Within hybrid DFT (HSE06), BaNd2Sc2O7 (space group P4_2/mnm) (remark: 4f levels left out) is found to have a theoretical E_g^dir of 5.30 eV. Bi16CdNi7O48 (space group C2/m) was studied in r²SCAN+U, where its shear modulus equals 63 GPa and its tensile modulus equals 166 GPa. Within hybrid DFT (HSE06), Sb2Te2S (space group Pnma) is found to have a theoretical E_gap of 0.65 eV. Within DFT (r2SCAN), a (112) slab of SmTiPt6 (space group P4/mmm) is found to have a surface energy σ of 1.78 J/m2. Within r²SCAN+U, BiNiO(AsO4) (space group P-1) is found to have a ΔH_f of -1.47 eV/atom. Within DFT (r2SCAN), Sr17Cu18AuP18 (space group C2) is found to have a net spin moment of 0.00 μB/atom. As measured, La4Ti3O12 (R-3) has a band gap of 3.95 eV (powder, diffuse reflectance onset) and an optical gap of 3.9 eV (at an unstated temperature, from a diffuse-reflectance Tauc plot, on a powder). La4Ti3O12 (space group R-3) was studied in hybrid DFT (HSE06), where its theoretical E_g^dir equals 4.56 eV and its theoretical fundamental gap including spin–orbit effects equals 4.54 eV. Within G₀W₀@r²SCAN (with r²SCAN's spin-orbit coupling added), zinc orthotitanate (space group P4_322) is found to have a minimum vertical band gap from one-shot GW with spin-orbit coupling of 4.57 eV and a theoretical E_g,dir − E_g (G0W0+SOC) of 0.00 eV. MnCr2O8 (space group P-3) was studied in hybrid DFT (HSE06), where its theoretical E_g^dir equals 2.95 eV. Within HSE06 with spin-orbit coupling where it matters, over all directions, La4Ga6O15 (space group Ima2) is found to have a m_e* of 0.39 m₀. Within DFT (r2SCAN), the neutral indium vacancy in Hf2Rh3In2 (space group R-3m) is found to have a ΔM_tot per vacancy of 0.00 μ_B. A (20-1) slab of VSe2I2 (space group C2/m) was studied in r²SCAN+D4 (remark: perhaps lowered by a distortion), where its surface energy σ equals 0.21 J/m2. Within DFT (r2SCAN), Sc7Pd2Te2 (space group Imm2) is found to have a ΔH_f of -0.85 eV/atom. BaZn2O3 (space group Immm) was studied in G0W0 with the Wannier-Mott model (from r²SCAN) (remark: estimated for the indirect exciton, with the direct one at 3.94 eV, and with the binding by the Wannier-Mott model), where its theoretical E_g^opt (G0W0+BSE) equals 3.37 eV. PrRh2P2 (space group P4/nmm) was studied in DFT (r2SCAN), where its atomic volume equals 16.7 Å³/atom. Within r²SCAN+rVV10, a (0001) slab of GaSn6Te8 (space group R-3) is found to have a workfunction of 5.10 eV. In15MoTe8S16 (space group Cm) was studied in HSEsol (remark: the magnetic order is undecided), where its net spin moment equals 0.07 μB/atom. LiSnF5 (space group C2/c) was studied in DFT (r2SCAN), where its ΔH_f equals -2.82 eV/atom. Within DFT (r2SCAN), Rb3NaMo2O8 (space group P-3m1) is found to have a ΔH_f of -2.27 eV/atom. Within DFT (r2SCAN), Ti2InN MAX phase is found to have a crystal elongation from the Wulff construction of 1.26, a flatness of the minimum-surface-energy crystal shape of 1, a fraction of the Wulff shape covered by the predominant {hkl} family of 42.8 %, a ⟨γ⟩_Wulff of 1.64 J/m2, a 5 nm particle formation energy of -1.020 eV/atom and an ECS sphericity of 0.92. Within DFT (r2SCAN), the (110) surface of Co3Ga2 (space group P4/mmm) is found to have a surface energy σ of 1.63 J/m2. cesium aluminate (space group Fd-3m) was studied in hybrid DFT (HSE06), where its theoretical E_g^dir equals 6.15 eV. Within DFT (r2SCAN), CeB2C2 (space group P4/mbm) is found to have a ΔH_f of -0.52 eV/atom. Within DFT (r2SCAN), a neutral Hf vacancy in Hf5RhSb2 (space group I4/mcm) (Hf-rich) is found to have a defect formation energy of 1.04 eV.